| crystal | space group | case | functional | result | lab value |
|---|---|---|---|---|---|
| Al3 B1 N4 | No. 215 | biaxial ε_∥ = +0.5%, (110) plane | LDA (VWN) | calculated lowest direct bandgap 3.222 eV | - |
| Cd1 Mg4 O6 Zn1 | No. 164 | -2.4% strain along [0001], no Poisson relaxation | WC | calculated lowest direct bandgap 2.435 eV | - |
| SnV2O6 | C2/c | - | HISS+SOC | calculated lowest direct bandgap 1.495 eV; harmonic mean of the directional hole effective masses 0.642 m_0 | - |
| GaS (gallium monosulfide) | No. 166 | under +3.38% shear between [1-100] and [0001] | N12-SX | calculated lowest direct bandgap 2.765 eV | GaS (3-layer polytype, R-3m): band gap 2.55 eV (film, room-temperature photoluminescence) |